formula  symmetry  lab value  functional  cell volume per atom [A^3/atom]
Al3La2  No. 63  -  r2SCAN  27.5
zircon-type lutetium phosphate  No. 141  volume 11.45 Å³/atom (diffraction)  r2SCAN  11.5
SrCuSb2  P4/nmm  -  r2SCAN  26.4
BeK4N2  No. 166  -  r2SCAN+rVV10  20.8